Simulation summary

crystal; symmetry; case; method; volume [Å^3/atom]; measured
B3 AlAs; -; -; r2SCAN; 22.9; volume 22.67 Å³/atom (diffraction)
Heusler TiCo₂Sn; -; -; PBE; 14.1; volume 13.91 Å³/atom (diffraction)
monoclinic Sb₂AlP₃; Cm, #8; -; PET-OMat-S (machine-learned potential); 20.8; -
tetragonal Ba₂ScGaO₄F₂; I4/mmm, #139; biaxially strained by +1% in the (110) plane; WC; 13.7; -